When Co4Pd5Ni (space group P2/m) is calculated with BEEF-vdW, the theoretical energy band gap is 0.0 eV.
When Cs2PtAs2 (space group Cmcm) is calculated with r2SCAN (remark: doubtful), the hole conductivity effective mass (directional harmonic mean) is 1.078 mₑ.
When Pb2Sn2MgSe5 (space group R3m) is calculated with optB88-vdW (remark: doubtful: it includes the strain energy of another functional's geometry), the formation energy is -0.7 eV atom⁻¹.
When CdGaAsSe (space group R3m) (on the lattice of CdGaSbSe) is calculated with HSE06, the theoretical energy band gap is 0.3 eV.
We ran r2SCAN on La3FeInS7 (space group P63) (remark: not the ground state; doubtful: the run may have ended in a false, metastable or unconverged electronic or spin state) and found that its V/N is 24 Å³ per atom. As measured, it has a volume of 23.27 Å³/atom (173 K, diffraction).
We ran M11-L on ScHI2 (space group R3m) (under +4.5% shear between [1-100] and [0001]) and found that its hole conductivity effective mass (directional harmonic mean) is 1.105 mₑ.
We ran MACE-MPA-0 (machine-learned potential) on chalcopyrite AgAlSe2 and found that its formation energy is -0.6 eV atom⁻¹.
We ran PBEsol on ScLaAl2O6 (space group P-3m1) and found that its total (electronic + ionic) dielectric constant is 22.
We ran r2SCAN on Tl4MnSnF12 (space group R-3m) ((0001) plane strained biaxially by +1%, remaining dimensions unchanged) and found that its hole conductivity effective mass (directional harmonic mean) is 2.221 mₑ, its largest local spin magnetic moment μ_spin is 2.770 μ_B, its E_strain is -0.154 meV/atom and its mean in-plane stress σ∥ (positive = tensile) is 0.490 GPa.
We ran LMBJ on GaAlSe3 (space group Cmc2_1) and found that its hole conductivity effective mass (directional harmonic mean) is 0.781 mₑ.
We ran r²SCAN+D3(BJ) on C5H7N3O3 (space group P2_1/c) (4 GPa) and found that its V/N is 8 Å³ per atom. Experiment gives C5H7N3O3 (P21/c) at ambient pressure a volume of 9.51 Å³/atom (120 K, diffraction).
When Ba2PBr (space group R-3m) is calculated with r2SCAN, the formation energy is -1.9 eV atom⁻¹.